{"compound": "zircon-type BNbO4", "method": "r2SCAN", "remark": "without LO-TO splitting", "highest optical phonon frequency at Γ [1/cm]": 986}
{"compound": "HgCl", "space_group": "I4/mmm", "system": "-1% biaxial strain in the (100) plane", "method": "LDA", "remark": "doubtful", "orientationally averaged effective hole mass (harmonic average) [m₀]": 0.724}
{"compound": "ordered TiGa0.5Al0.5", "space_group": "Cmmm", "method": "PBE", "K0 [GPa]": 116}
{"compound": "4H-silicon carbide", "space_group": "P63mc", "system": "+1.2% biaxial strain in the (0001) plane", "method": "PBE", "E_strain [meV per atom]": 5.267, "avg. in-plane stress (+ = tension) [GPa]": 6.623}
{"compound": "Al6MoNb", "space_group": "Cmmm", "method": "r2SCAN", "formation enthalpy [eV/atom]": -0.4}
{"compound": "Al4TeSe2S", "space_group": "P3m1", "system": "+1.5% shear strain between [1-100] and [11-20]", "method": "PBE+D3(BJ)", "theoretical Eg (direct) [eV]": 1.252}
{"compound": "Re3B", "space_group": "Cmcm", "system": "at 8 GPa", "measured": "Re3B (Cmcm) at ambient pressure: volume = 12.21 Å³/atom (diffraction)", "method": "PBE+rVV10L", "atomic volume [A^3/atom]": 12}
{"compound": "FeCuB8", "space_group": "C2/m", "method": "PET-OMat-S (machine-learned potential)", "formation enthalpy [eV/atom]": 0.2}
{"compound": "NaLiClBr", "space_group": "R3m", "system": "-3% biaxial strain in the (0001) plane", "method": "PBE", "remark": "without LO-TO splitting", "highest optical phonon frequency at Γ [1/cm]": 304}
{"compound": "NiSi", "space_group": "Fm-3m", "measured": "NiSi (Pnma): formation enthalpy = -86.3 kJ/mol", "method": "LDA", "formation enthalpy [eV/atom]": 0.0}
{"compound": "NiAs-type MoN", "space_group": "P63/mmc", "measured": "MoN (P63mc): volume = 10.01 Å³/atom (diffraction)", "method": "LDA", "atomic volume [A^3/atom]": 10}
{"compound": "TiZrBa2O6", "space_group": "P4/mmm", "method": "PBE", "remark": "without LO-TO splitting", "highest optical phonon frequency at Γ [1/cm]": 712}
{"compound": "zinc-blende magnesium selenide", "space_group": "F-43m", "method": "PBEsol", "atomic volume [A^3/atom]": 26}
{"compound": "HfVO4", "space_group": "P4/mmm", "method": "revPBE", "theoretical bandgap energy [eV]": 0.0}
{"compound": "Sn3CaBa2O9", "space_group": "P-3m1", "method": "r2SCAN", "theoretical density [g/cc]": 6.576, "average distance from each atom to its closest neighbor [Å]": 2.208, "unit cell dimension a [Å]": 5.795, "c-axis lattice parameter [Å]": 7.075, "mean bond length between the Sn site and its 6 nearest neighbours [Å]": 2.047}
{"compound": "ordered Ta0.5Nb0.5C", "space_group": "Cm", "system": "on the lattice of TaNbN2", "method": "r2SCAN", "electronic density of states near the Fermi level (within about 0.4 eV) [states/eV per atom]": 0.298}